DFT results

- Sn3Pb3C4Ge2 (Pmm2): DFT-r2SCAN volume 21.3 Å³ per atom
- C₉H₈BrNO₂ (No. 2), at 2 gigapascals: rVV10 volume 9.2 Å³ per atom; vs expt.: C9H8BrNO2 (P-1) at ambient pressure: volume 11.08 Å³/atom (296 K, diffraction)
- Br1 Cl6 Cs1 Cu1 K1 (No. 131): DFT-PBEsol volume 28.4 Å³ per atom
- Al1 As2 In3 Sb2 (No. 156): DFT-HSE06 volume 30.2 Å³ per atom
- rhombohedral graphite (C) (No. 166), +0.75% uniaxial deformation along [112̄0]: DFT (LDA) volume 8.4 Å³ per atom; vs expt.: unstrained C (R-3m): volume 8.74 Å³/atom (diffraction)
- As1 In3 Sb2 (No. 164), +1.6% uniaxial deformation along [0001]: PET-OMAD-S (machine-learned potential) volume 25.8 Å³ per atom
- Ba2 Ge1 Sn1 Zn2 (No. 187), -1.5% uniaxial deformation along [0001]: DFT-r2SCAN volume 29.5 Å³ per atom
- C1 Ga1 Nb1 Ta1 (No. 6): DFT-PBEsol volume 14.1 Å³ per atom
- Pd3Mg7 (Im-3m): PET-OMat-S (machine-learned potential) volume 20.3 Å³ per atom
- L12 CrPd3 (Pm-3m), +0.8% biaxial strain in the (001) plane: DFT-r2SCAN volume 14.8 Å³ per atom
- PbRu2S6 (P-31m): DFT-HSE06 volume 18.3 Å³ per atom
- Ba2 Se3 Sr2 Te1 (No. 139), at 6 gigapascals: PET-MAD-S 1.6+D3(BJ) (machine-learned potential) volume 31.1 Å³ per atom